Calculations on ordered Ge$_{0.125}$Si$_{0.875}$ in P$\bar{4}$3m with r2SCAN yield a formation energy from the elements of 0.01 eV atom⁻¹.

Calculations on Cu$_{16}$InAl$_{15}$Se$_{24}$S$_8$ in P1 with B3LYP yield a formation energy from the elements of -0.94 eV atom⁻¹.

With r2SCAN, we obtain for NdB$_3$O$_6$ in C2/c a volume per atom of 10.2 A^3/atom. In experiments on it, the volume is 10.36 Å³/atom (diffraction).

With r2SCAN, we obtain for C in an interstitial position (C$_\text{i}$) in Ni$_{13}$Pt$_2$ in P$\bar{1}$ a C binding energy (one added atom) of -0.85 eV, a ΔV on adding one C atom of 6.8 Å³ and a C-induced change in net cell magnetic moment (one atom added) of -2.69 μ_B.